PBE+D3(BJ) gives InB7N8 (space group Cmm2) an effective mass of electrons of 0.74 m₀.
DFT-PBE gives a sheet of GaS (+0.5% uniaxial strain in its plane, at right angles to a shortest lattice vector) an E_strained − E_unstrained of 0.136 meV per atom and a uniaxial stress (tension positive) of 0.398 N/m.
DFT-PBEsol predicts that rutile SnO2 (space group P42/mnm, #136) has a computed VBM–CBM gap of 0.32 eV. Measurements on it find a band gap of 3.7 eV (n-type).
MACE-MPA-0 (machine-learned potential) gives orthorhombic Ru4CoNiAl6 (space group Cmmm, #65) ((001) in-plane biaxial strain of +2%, no out-of-plane cell relaxation) an E_strained − E_unstrained of 13.44 meV per atom and a mean in-plane stress (negative in compression) of 7.808 GPa.
HSE06@PBE gives orthorhombic BaSrZr2O6 (space group Imm2, #44) (biaxially strained by -3% in the (010) plane) a computed Eg^dir of 5.586 eV.
PBE+D3(BJ) gives 3R-MoSSe (space group R3m) (-1% biaxial strain in the (0001) plane) a volume of 18.1 Å³ per atom.
DFT-PBE gives hexagonal WC (space group P-6m2) (remark: without LO-TO splitting) a highest-frequency Γ mode without LO–TO splitting of 609 cm-1.
PET-OMAD-S (machine-learned potential) gives AlGa3Sb4 (space group Cm) an enthalpy of formation of -0.12 eV atom⁻¹.
MACE-MPA-0 (machine-learned potential) gives tetragonal AlTaO4 (space group I41md, #109) a volume of 10.6 Å³ per atom. In the lab, AlTaO4 (C2/m) shows a volume of 11.73 Å³/atom (diffraction).
DFT (r2SCAN) predicts that tetragonal YIn4N5 (space group I4/m, #87) (biaxially strained by +1.5% in the (001) plane) has an effective mass of electrons of 0.12 m₀.
rev-vdW-DF2 predicts that tetragonal Sr3Co2S5Cl2 (space group I4/mmm, #139) has a volume of 21.1 Å³ per atom.
DFT-PBEsol predicts that B2 ScAg has a c44 of 48.92 GPa, a Poisson's ratio (Voigt–Reuss–Hill average) of 0.344, an isotropic aggregate VP of 4.545 km/s, a transverse acoustic velocity vT in polycrystalline form of 2.218 km/s and a Debye characteristic temperature from elastic data of 276.3 K.